DFT results

Task: estimate the GGA-PBEsol result for ordered Sc0.6In0.2Ga0.2N (R3m, #160) (remark: doubtful).
Answer: Tr(κ_L)/3 at 300 K 7.049 W m⁻¹ K⁻¹, c-axis lattice thermal conductivity at 300 K 4.045 W m⁻¹ K⁻¹ and isotropic average of the lattice thermal conductivity tensor at 300 K in the absence of isotopic disorder 7.071 W m⁻¹ K⁻¹

Task: estimate the PET-OMat-S (machine-learned potential) result for MgCdO2 (R3m) (+3.6% biaxial strain in the (0001) plane).
Answer: Tr(κ_L)/3 at 300 K 17.82 W m⁻¹ K⁻¹, κ_lat ⊥ c at 300 K 19.59 W m⁻¹ K⁻¹, c-axis lattice thermal conductivity at 300 K 14.27 W m⁻¹ K⁻¹ and isotropic average of the lattice thermal conductivity tensor at 300 K in the absence of isotopic disorder 18.91 W m⁻¹ K⁻¹

Q: What does r²SCAN give for Ga2AsP (P-4m2) (3 + 3 superlattice)?
A: The Tr(κ_L)/3 at 300 K is 33.71 W m⁻¹ K⁻¹, the κ_lat ⊥ c at 300 K is 38.08 W m⁻¹ K⁻¹, the c-axis lattice thermal conductivity at 300 K is 24.98 W m⁻¹ K⁻¹ and the isotropic average of the lattice thermal conductivity tensor at 300 K in the absence of isotopic disorder is 34.67 W m⁻¹ K⁻¹.
Measurements on GaP0.5As0.5 (alloy, F-43m) find a thermal conductivity of 0.14 W/(cm K) (polycrystal, 273 K, Te-, Se- or Si-doped, n = 2-4e18 cm-3).

Q: What does PET-OMat-S (machine-learned potential) give for GeSi2 (P-3m1, #164) (at 2 GPa)?
A: The Tr(κ_L)/3 at 300 K is 67.01 W m⁻¹ K⁻¹, the κ_lat ⊥ c at 300 K is 73.41 W m⁻¹ K⁻¹, the c-axis lattice thermal conductivity at 300 K is 54.22 W m⁻¹ K⁻¹ and the isotropic average of the lattice thermal conductivity tensor at 300 K in the absence of isotopic disorder is 77.30 W m⁻¹ K⁻¹.

Task: estimate the PET-OMAD-S (machine-learned potential) result for SnSi5 (I-4m2, #119) (at 4.5 GPa).
Answer: Tr(κ_L)/3 at 300 K 24.01 W m⁻¹ K⁻¹, κ_lat ⊥ c at 300 K 28.72 W m⁻¹ K⁻¹ and isotropic average of the lattice thermal conductivity tensor at 300 K in the absence of isotopic disorder 25.41 W m⁻¹ K⁻¹

Q: What does PET-OMat-S+D3(BJ) (machine-learned potential) give for AgYTe2 (P2/m, #10) (remark: doubtful)?
A: The Tr(κ_L)/3 at 300 K is 0.799 W m⁻¹ K⁻¹ and the isotropic average of the lattice thermal conductivity tensor at 300 K in the absence of isotopic disorder is 0.800 W m⁻¹ K⁻¹.

Q: What does PET-OMat-S (machine-learned potential) give for InAlO3 (R3m) (at 12 GPa)?
A: The Tr(κ_L)/3 at 300 K is 35.87 W m⁻¹ K⁻¹, the κ_lat ⊥ c at 300 K is 37.94 W m⁻¹ K⁻¹, the c-axis lattice thermal conductivity at 300 K is 31.72 W m⁻¹ K⁻¹ and the isotropic average of the lattice thermal conductivity tensor at 300 K in the absence of isotopic disorder is 35.95 W m⁻¹ K⁻¹.

Q: What does PET-MAD-S 1.6 (machine-learned potential) give for Mg2SiO4 (Fd-3m) (-1.5% uniaxial strain along [111])?
A: The Tr(κ_L)/3 at 300 K is 32.48 W m⁻¹ K⁻¹, the κ_lat ⊥ c at 300 K is 31.95 W m⁻¹ K⁻¹, the c-axis lattice thermal conductivity at 300 K is 33.53 W m⁻¹ K⁻¹ and the isotropic average of the lattice thermal conductivity tensor at 300 K in the absence of isotopic disorder is 33.47 W m⁻¹ K⁻¹.
In the lab, unstrained Mg2SiO4 (forsterite, Pnma) shows a thermal conductivity of 5.1 W/(m K) (average value) and a thermal conductivity of 3.3 W/(m K) (ceramic).

Q: What does r²SCAN give for zinc monoselenide?
A: The Tr(κ_L)/3 at 300 K is 20.43 W m⁻¹ K⁻¹ and the isotropic average of the lattice thermal conductivity tensor at 300 K in the absence of isotopic disorder is 21.67 W m⁻¹ K⁻¹.
As measured, it has a thermal conductivity of 18 W/(m K) (300 K, CVD material).

Q: What does GGA-PBEsol give for calcium dioxide (C2/c, #15)?
A: The Tr(κ_L)/3 at 300 K is 9.989 W m⁻¹ K⁻¹ and the isotropic average of the lattice thermal conductivity tensor at 300 K in the absence of isotopic disorder is 10.10 W m⁻¹ K⁻¹.

Task: estimate the PET-OMat-S (machine-learned potential) result for SnSi3 (P-6m2) (+0.5% uniaxial strain along [0001]).
Answer: Tr(κ_L)/3 at 300 K 31.79 W m⁻¹ K⁻¹, κ_lat ⊥ c at 300 K 38.20 W m⁻¹ K⁻¹, c-axis lattice thermal conductivity at 300 K 18.96 W m⁻¹ K⁻¹ and isotropic average of the lattice thermal conductivity tensor at 300 K in the absence of isotopic disorder 34.46 W m⁻¹ K⁻¹

Task: estimate the r²SCAN result for LuNaTe2 (R-3m, #166).
Answer: Tr(κ_L)/3 at 300 K 2.104 W m⁻¹ K⁻¹, κ_lat ⊥ c at 300 K 2.623 W m⁻¹ K⁻¹, c-axis lattice thermal conductivity at 300 K 1.066 W m⁻¹ K⁻¹ and isotropic average of the lattice thermal conductivity tensor at 300 K in the absence of isotopic disorder 2.127 W m⁻¹ K⁻¹

Task: estimate the PET-OMat-S (machine-learned potential) result for AlB2N3 (Cmc21) (+3% biaxial strain in the (001) plane).
Answer: Tr(κ_L)/3 at 300 K 53.76 W m⁻¹ K⁻¹ and isotropic average of the lattice thermal conductivity tensor at 300 K in the absence of isotopic disorder 55.47 W m⁻¹ K⁻¹

Q: What does r²SCAN give for gallium monophosphide?
A: The Tr(κ_L)/3 at 300 K is 102.9 W m⁻¹ K⁻¹ and the isotropic average of the lattice thermal conductivity tensor at 300 K in the absence of isotopic disorder is 114.2 W m⁻¹ K⁻¹.
As measured, it has a thermal conductivity of 0.77 W/(cm K) (300 K, n-type).

Q: What does PET-OMat-S (machine-learned potential) give for strontium metatantalate (P4/mmm, #123)?
A: The Tr(κ_L)/3 at 300 K is 6.937 W m⁻¹ K⁻¹, the κ_lat ⊥ c at 300 K is 8.024 W m⁻¹ K⁻¹, the c-axis lattice thermal conductivity at 300 K is 4.764 W m⁻¹ K⁻¹ and the isotropic average of the lattice thermal conductivity tensor at 300 K in the absence of isotopic disorder is 6.943 W m⁻¹ K⁻¹.

Task: estimate the PET-MAD-S 1.6+D3(BJ) (machine-learned potential) result for CdI2-type hafnium(IV) sulfide (+0.75% equibiaxial strain in (0001)).
Answer: Tr(κ_L)/3 at 300 K 11.96 W m⁻¹ K⁻¹, κ_lat ⊥ c at 300 K 16.93 W m⁻¹ K⁻¹, c-axis lattice thermal conductivity at 300 K 2.007 W m⁻¹ K⁻¹ and isotropic average of the lattice thermal conductivity tensor at 300 K in the absence of isotopic disorder 12.06 W m⁻¹ K⁻¹

Q: What does PET-OMAD-S (machine-learned potential) give for ordered Mg0.5Zn0.5O (I4_1/amd, #141)?
A: The Tr(κ_L)/3 at 300 K is 11.74 W m⁻¹ K⁻¹, the κ_lat ⊥ c at 300 K is 11.66 W m⁻¹ K⁻¹, the c-axis lattice thermal conductivity at 300 K is 11.88 W m⁻¹ K⁻¹ and the isotropic average of the lattice thermal conductivity tensor at 300 K in the absence of isotopic disorder is 11.88 W m⁻¹ K⁻¹.

Q: What does PET-OMAD-S (machine-learned potential) give for BaFCl (P-6m2, #187)?
A: The Tr(κ_L)/3 at 300 K is 1.958 W m⁻¹ K⁻¹, the κ_lat ⊥ c at 300 K is 2.253 W m⁻¹ K⁻¹, the c-axis lattice thermal conductivity at 300 K is 1.366 W m⁻¹ K⁻¹ and the isotropic average of the lattice thermal conductivity tensor at 300 K in the absence of isotopic disorder is 1.964 W m⁻¹ K⁻¹.

Q: What does PET-OMAD-S (machine-learned potential) give for gamma-trisilicon tetranitride (Fd-3m, #227)?
A: The Tr(κ_L)/3 at 300 K is 111.9 W m⁻¹ K⁻¹ and the isotropic average of the lattice thermal conductivity tensor at 300 K in the absence of isotopic disorder is 115.7 W m⁻¹ K⁻¹.
Experiment gives Si3N4 (P63/m) a thermal conductivity of 30 W/(m K) (ceramic, hot-pressed with sintering aids).

Task: estimate the r²SCAN result for Ag3VTe4 (P-43m) (remark: doubtful).
Answer: Tr(κ_L)/3 at 300 K 1.905 W m⁻¹ K⁻¹ and isotropic average of the lattice thermal conductivity tensor at 300 K in the absence of isotopic disorder 1.914 W m⁻¹ K⁻¹

Task: estimate the PET-MAD-S 1.6 (machine-learned potential) result for aluminium nitride (R3m, #160) (at 7.5 GPa).
Answer: Tr(κ_L)/3 at 300 K 250.1 W m⁻¹ K⁻¹, κ_lat ⊥ c at 300 K 276.7 W m⁻¹ K⁻¹ and isotropic average of the lattice thermal conductivity tensor at 300 K in the absence of isotopic disorder 250.4 W m⁻¹ K⁻¹
Experimentally, AlN (P63mc) at ambient pressure has a thermal conductivity of 170 W/(m K) (manufacturer's data). Experimentally, AlN (wurtzite, P63mc) at ambient pressure has a thermal conductivity of 2.5 W/(cm K) (single crystal, 300 K).

Task: estimate the PET-OMat-S (machine-learned potential) result for clinosafflorite (cobalt diarsenide) (+0.5% [010] uniaxial strain).
Answer: Tr(κ_L)/3 at 300 K 18.27 W m⁻¹ K⁻¹ and isotropic average of the lattice thermal conductivity tensor at 300 K in the absence of isotopic disorder 18.27 W m⁻¹ K⁻¹
As measured, unstrained CoAs2 (P21/c) has a thermal conductivity of 11.7 W/(m K) (polycrystal, 300 K, total thermal conductivity).

Task: estimate the PET-MAD-S 1.6 (machine-learned potential) result for Zn2SrP2 (P-3m1, #164).
Answer: Tr(κ_L)/3 at 300 K 9.077 W m⁻¹ K⁻¹, κ_lat ⊥ c at 300 K 9.851 W m⁻¹ K⁻¹, c-axis lattice thermal conductivity at 300 K 7.529 W m⁻¹ K⁻¹ and isotropic average of the lattice thermal conductivity tensor at 300 K in the absence of isotopic disorder 9.633 W m⁻¹ K⁻¹

Task: estimate the PET-MAD-S 1.6 (machine-learned potential) result for cubic perovskite strontium metasilicate (-2.4% [110] uniaxial strain).
Answer: Tr(κ_L)/3 at 300 K 15.78 W m⁻¹ K⁻¹ and isotropic average of the lattice thermal conductivity tensor at 300 K in the absence of isotopic disorder 15.87 W m⁻¹ K⁻¹

Q: What does GGA-PBEsol give for CaSe (F-43m)?
A: The Tr(κ_L)/3 at 300 K is 5.381 W m⁻¹ K⁻¹ and the isotropic average of the lattice thermal conductivity tensor at 300 K in the absence of isotopic disorder is 5.492 W m⁻¹ K⁻¹.

Q: What does PET-OMat-S (machine-learned potential) give for ordered In0.75Al0.25P (P-4m2, #115)?
A: The Tr(κ_L)/3 at 300 K is 30.10 W m⁻¹ K⁻¹, the κ_lat ⊥ c at 300 K is 34.22 W m⁻¹ K⁻¹, the c-axis lattice thermal conductivity at 300 K is 21.87 W m⁻¹ K⁻¹ and the isotropic average of the lattice thermal conductivity tensor at 300 K in the absence of isotopic disorder is 30.20 W m⁻¹ K⁻¹.

Task: estimate the PET-OMat-S (machine-learned potential) result for calcium difluoride (Fm-3m, #225) (+1.5% [110] uniaxial strain).
Answer: Tr(κ_L)/3 at 300 K 6.539 W m⁻¹ K⁻¹ and isotropic average of the lattice thermal conductivity tensor at 300 K in the absence of isotopic disorder 6.560 W m⁻¹ K⁻¹
As measured, unstrained CaF2 (fluorite, Fm-3m) has a thermal conductivity of 9.71 W/(m K).

Task: estimate the r²SCAN result for Zn2MgS3 (R3m, #160).
Answer: Tr(κ_L)/3 at 300 K 15.01 W m⁻¹ K⁻¹, κ_lat ⊥ c at 300 K 16.39 W m⁻¹ K⁻¹, c-axis lattice thermal conductivity at 300 K 12.23 W m⁻¹ K⁻¹ and isotropic average of the lattice thermal conductivity tensor at 300 K in the absence of isotopic disorder 15.62 W m⁻¹ K⁻¹

Q: What does PET-OMat-S+D3(BJ) (machine-learned potential) give for ordered AlSb0.25As0.75 (P-43m, #215)?
A: The Tr(κ_L)/3 at 300 K is 39.91 W m⁻¹ K⁻¹ and the isotropic average of the lattice thermal conductivity tensor at 300 K in the absence of isotopic disorder is 40.37 W m⁻¹ K⁻¹.

Q: What does PET-OMat-S+D3(BJ) (machine-learned potential) give for ordered In0.25Ga0.25Al0.5Sb (P-42m, #111) (remark: doubtful)?
A: The Tr(κ_L)/3 at 300 K is 13.32 W m⁻¹ K⁻¹, the κ_lat ⊥ c at 300 K is 13.42 W m⁻¹ K⁻¹, the c-axis lattice thermal conductivity at 300 K is 13.11 W m⁻¹ K⁻¹ and the isotropic average of the lattice thermal conductivity tensor at 300 K in the absence of isotopic disorder is 13.43 W m⁻¹ K⁻¹.

Q: What does PET-OMAD-S (machine-learned potential) give for stannite SnCu2BeSe4?
A: The Tr(κ_L)/3 at 300 K is 7.046 W m⁻¹ K⁻¹, the κ_lat ⊥ c at 300 K is 7.303 W m⁻¹ K⁻¹, the c-axis lattice thermal conductivity at 300 K is 6.532 W m⁻¹ K⁻¹ and the isotropic average of the lattice thermal conductivity tensor at 300 K in the absence of isotopic disorder is 7.205 W m⁻¹ K⁻¹.

Task: estimate the PET-MAD-S 1.6 (machine-learned potential) result for ordered In0.5Ga0.5N (R-3m, #166) (at 1.5 GPa).
Answer: Tr(κ_L)/3 at 300 K 6.543 W m⁻¹ K⁻¹, κ_lat ⊥ c at 300 K 6.229 W m⁻¹ K⁻¹, c-axis lattice thermal conductivity at 300 K 7.171 W m⁻¹ K⁻¹ and isotropic average of the lattice thermal conductivity tensor at 300 K in the absence of isotopic disorder 6.556 W m⁻¹ K⁻¹